We ran PET-OMat-S+D3(BJ) (machine-learned potential) on CdBeSeTe (space group R3m, #160) and found that its frequency of the lowest Γ-point optical mode (negative values denote imaginary frequencies) is 40.04 cm⁻¹. When Au15AgSn4 (space group P4/mmm, #123) is calculated with HISS, the theoretical bandgap is 0.00 eV. We ran BEEF-vdW on Ir3Ni2Cu (space group P4mm, #99) and found that its electronic DOS in a window of about ±0.2 eV centered on the Fermi energy is 1.547 states/eV per atom. When Mg3ZnV2O8 (space group R-3m) (-2.4% uniaxial strain along [0001]) is calculated with HSE06, the theoretical bandgap is 0.00 eV. When WTi2S2Se4 (space group P3m1) is calculated with r²SCAN+D3(BJ), the lattice parameter along the a axis is 3.355 Å, the lattice parameter c is 19.55 Å, the mass density is 5.750 g/cm3, the mean NN distance is 2.505 Å, the shortest W–X distance (X in the first shell) is 2.451 Å and the longest W–neighbour distance in the first coordination sphere is 2.452 Å. We ran HSE06 on Ba2WCuO6 (space group I4/mmm, #139) ((001) in-plane biaxial strain of +1%) and found that its net spin moment is 0.10 μB/atom. When NiZnC4N4 (space group P42/mcm, #132) is calculated with PET-OMat-S (machine-learned potential), the c11 is 40.38 GPa, the c12 is 49.83 GPa, the c13 is 62.35 GPa, the c33 is 109.5 GPa and the c44 is -2.67 GPa. When HBr phase III (space group Cmc21, #36) ((001) in-plane biaxial strain of +2.4%) is calculated with MACE-MPA-0+D3(BJ) (machine-learned potential) (remark: doubtful: it relaxed to a cell whose proportions differ from the given one's by over 8%), the cell volume per atom is 24.2 Å³ per atom. Measurements on unstrained HBr (Cmc21) find a volume of 23.36 Å³/atom (diffraction).